## B1 zirconium monocarbide, ε_biax = -3% in the (110) plane
r2SCAN results
electronic density of states near the Fermi level (within about 0.2 eV): 0.131 states/eV per atom
E_strain: 39.86 meV/atom
average of the two in-plane principal stresses (tension taken as positive): -17.03 GPa

## hexagonal TiAg3 (P63/mmc), ε_biax = +1% in the (0001) plane
PBEsol+SOC results
net magnetic moment μ: 0.2 μ_B/atom

## Cd3ZnTe3S (Pmm2), +1% uniaxial strain along [001]
PET-OMat-S (machine-learned potential) results
lowest optical-branch frequency at the BZ center (negative for an imaginary mode): 31.03 1/cm

## cubic MgWF6 (Fm-3m)
PET-MAD-S 1.6 (machine-learned potential) results
heat of formation: -2.9 eV/atom

## TiCo2Pt (P4/mmm), -1.5% biaxial strain in the (001) plane
r2SCAN results
remark: doubtful; without LO-TO splitting
highest optical phonon frequency at Γ: 265 1/cm

## tetragonal HfSnO4 (I-4m2)
r2SCAN+D3(BJ) results
static dielectric constant: 10

## In4Ga2As3Sb3 (P3m1), +0.5% uniaxial strain along [1-100]
PBEsol results
lowest optical-branch frequency at the BZ center (negative for an imaginary mode): 23.81 1/cm

## Zr6C5 (C2/m)
MACE-MPA-0 (machine-learned potential) results
bulk modulus B0: 211 GPa

## rhombohedral Sr2AuAs (R3m)
HSE06 results
remark: doubtful: it includes the strain energy of another functional's geometry
heat of formation: -0.9 eV/atom

## BaPbCl4 (P4/mmm)
LDA results
average volume per atom: 28 Å^3/atom

## B2 RuAl (Pm-3m), -3% uniaxial strain along [111]
r2SCAN results
average volume per atom: 13 Å^3/atom
experiment: unstrained RuAl (Pm-3m): volume 13.39 Å³/atom (diffraction)

## tetragonal Zr2N (I41/amd)
SevenNet-0 (machine-learned potential) results
lowest optical-branch frequency at the BZ center (negative for an imaginary mode): 127.8 1/cm

## cubic Ir2CuAl (Fm-3m)
MACE-MPA-0 (machine-learned potential) results
average volume per atom: 13 Å^3/atom

## tetragonal In7P2As2Sb3 (I-4m2)
AM05 results
remark: doubtful: it includes the strain energy of another functional's geometry
heat of formation: -0.1 eV/atom

## tetragonal Ba2TiCuN (P4/mmm)
HSE06 results
calculated bandgap energy: 0.0 eV

## hexagonal TiPdS2 (P-6m2)
OFR2 results
calculated bandgap energy: 0.0 eV

## rock-salt hafnium mononitride, +2.4% [111] uniaxial strain
LAK results
average volume per atom: 12 Å^3/atom
experiment: unstrained HfN (Fm-3m): volume 11.53 Å³/atom (diffraction)

## tetragonal tantalum trialuminide (P4/mmm)
PBEsol results
average volume per atom: 16 Å^3/atom
experiment: TaAl3 (I4/mmm): volume 15.75 Å³/atom (293 K, diffraction)

## orthorhombic SrMg3Ga (Cmcm)
r2SCAN+D3(BJ) results
electronic density of states near the Fermi level (within about 0.4 eV): 0.523 states/eV per atom

## HgGaBr4 (P-1), at 4.5 GPa
rVV10 results
average volume per atom: 27 Å^3/atom

## monoclinic Ta2WO8 (Cm), ε_biax = +2.25% in the (001) plane
HISS results
calculated direct band gap: 3.989 eV
E_strain: 25.22 meV/atom
average of the two in-plane principal stresses (tension taken as positive): 12.91 GPa

## trigonal TiMoSi3C5 (P3m1), ε_biax = +1% in the (0001) plane
LDA+SOC results
electronic density of states near the Fermi level (within about 0.2 eV): 0.327 states/eV per atom

## orthorhombic V3MoSi2 (Cmmm)
PBEsol results
average volume per atom: 13 Å^3/atom

## trigonal YbCd2Sb2 (P-3m1)
HSE06 results
average volume per atom: 29 Å^3/atom

## tetragonal YTiS (P4/nmm)
r2SCAN results
crystal density: 4.494 g/cm^3
⟨dNN⟩: 2.617 angstrom
unit cell dimension a: 3.800 angstrom
c-axis lattice parameter: 8.639 angstrom
average distance from the S site to its 6 nearest neighbors: 2.719 angstrom

## BeOsSn (I4mm)
LAK results
average volume per atom: 15 Å^3/atom

## monoclinic Hg3GeSe4 (C2)
rVV10 results
remark: without LO-TO splitting
highest optical phonon frequency at Γ: 267 1/cm

## tetragonal Tl2MnSnSe4 (I-42m), lattice fixed to that of Tl2MnSnTe4
PBEsol results
net magnetic moment μ: 0.0 μ_B/atom

## hexagonal CuSnBi (P63mc), under 4 GPa
PET-MAD-S 1.6 (machine-learned potential) results
average volume per atom: 23 Å^3/atom

## Cu2Si2S3O3 (Pmm2)
r2SCAN+D3(BJ) results
remark: doubtful: the cell and its end members may not have kept one structure
E_mix (ref. CuSiO3 and CuSiS3, both Pmma): 135.6 meV/atom

## rhombohedral TaMo6 (R-3m), ε_biax = +2% in the (0001) plane
r2SCAN results
electronic density of states near the Fermi level (within about 0.2 eV): 0.495 states/eV per atom
E_strain: 15.18 meV/atom
average of the two in-plane principal stresses (tension taken as positive): 7.625 GPa

## orthorhombic gold diantimonide (Pnnm)
PET-OMAD-S (machine-learned potential) results
heat of formation: -0.1 eV/atom
experiment: AuSb2 (Pa-3): formation enthalpy -19.46 kJ/mol (298 K)